DFT results

Formula; Space group; System; Method; Remark; Bulk modulus K [GPa]; lab value
L12 TiZn3; Pm-3m; -; rev-vdW-DF2; -; 104; -
rocksalt CdTe; Fm-3m; -; PET-MAD-S 1.6 (machine-learned potential); -; 50; bulk modulus = 68.7 GPa (6-coordinate, high-pressure phase)
ordered AlSb0.5As0.5; P-4m2; -; LDA; -; 64; -
Ba2S3; I41md; -; PBE; -; 33; -
In4Al2N3P3; Cm; -; PET-OMat-S (machine-learned potential); -; 85; -
Mg6SeTe5; Cm; -; PBEsol; -; 38; -
InBAlAs3; Cm; -; PET-OMat-S (machine-learned potential); -; 71; -
cubic ZrN; -; -; PBE; -; 252; bulk modulus = 216 GPa (single crystal, from measured single-crystal elastic constants)
Zn3SeTe2; P-3m1; -; PBEsol; -; 70; -
Cu2S; Fm-3m; -; PBEsol; doubtful; 113; -
BaSrHf2O6; Fm-3m; -; MACE-MPA-0+D3(BJ) (machine-learned potential); -; 168; -
TiAgPt2; P4/mmm; -; EAM (force field); -; 183; -
zincblende Si0.5Ge0.5; F-43m; -; LDA; -; 83; -
CdSnN2; P-4m2; -; PBE+D3; -; 111; -
ordered Nb0.5Ta0.5C; P4/mmm; in the ZrTaC2 lattice; PBEsol; -; 248; -
W3Mo3PtAg; Pmmm; -; PBEsol; -; 282; -